compound  space group  system  functional  result  observed
orthorhombic LaInS3  Cmc21  -  HSE06+D3(BJ)  calculated electronic band gap 2.7 eV  -
stannite-type Cu2ZnGeSe4  -  +3% uniaxial strain parallel to [110]  HISS+SOC  calculated minimum direct band gap 1.209 eV; energy difference ΔE with respect to the unstrained lattice 5.241 meV atom⁻¹; tension-positive uniaxial stress 2.565 GPa  unstrained Cu2ZnGeSe4 (I-4): band gap = 1.38 eV (powder, diffuse reflectance)
rhombohedral Mn12Si5  R32  -  DFT-PBEsol  ΔH_f -0.3 eV per atom  -
hexagonal TaCo3  P63/mmc  -  DFT-r2SCAN  ΔH_f -0.1 eV per atom  -